| compound | symmetry | theory | E_f [eV atom⁻¹] | experimental value |
|---|---|---|---|---|
| W8Pr4Si8C3 | P4/mmm | r²SCAN | -0.4 | - |
| Al2CuNaTe4 | C2/m | r2SCAN+rVV10 | -0.5 | - |
| ordered Ga0.875Al0.125Sb0.5As0.5 | P2 | r2SCAN+rVV10 | -0.3 | - |
| AgNa2PS4 | P2_1 | r²SCAN | -0.8 | - |
| Sc2Te3 | C2/m | optB86b-vdW | -1.2 | - |
| LuSi3O | P-3m1 | r2SCAN+rVV10 | -1.4 | - |
| Ga3Tb | P6_3/mmc | r²SCAN | -0.6 | - |
| SnPtS | Pca2_1 | r2SCAN+rVV10 | -0.7 | - |
| BeZn5Se4Br4 | Cmm2 | HSE06 | -1.0 | - |
| NdSi3O | P-3m1 | r2SCAN+rVV10 | -1.3 | - |
| V2ThCaO8 | C2/c | r2SCAN+U | -3.2 | - |
| Sb2Se5 | Cc | r2SCAN+rVV10 | -0.1 | - |
| In3Li2NaSe3S3 | Cm | r2SCAN+rVV10 | -1.0 | - |
| Nb2B | I4/m | r²SCAN | -0.5 | - |
| L12 Co3V | - | r²SCAN | 0.0 | - |
| Ta3SiO6 | R-3 | r2SCANh | -2.6 | - |
| As4S6 | Fd-3m | r2SCAN+rVV10 | -0.1 | As4S6 (orpiment, P21/c): formation enthalpy = -0.199 eV/atom (298.15 K) |
| perovskite MgNaH3 | - | HSE06+D3 | -0.3 | formation enthalpy = -145 kJ/mol (from hydrogen's equilibrium pressures) |
| NaGa2As2 | R-3m | r²SCAN | -0.4 | - |
| Ru4Sn6ThTe6 | R-3 | PBEsol | -0.1 | - |
| ordered Hg0.5Cd0.5Te | I-42d | r²SCAN | -0.4 | - |
| Sc3CCl3 | I4_132 | r²SCAN | -1.8 | - |
| TaB2 | R-3m | PBEsol | -0.7 | TaB2 (P6/mmm): formation enthalpy = -50 kcal/mol (298 K) |
| Ga2CaN2 | P-6m2 | r²SCAN | -0.7 | - |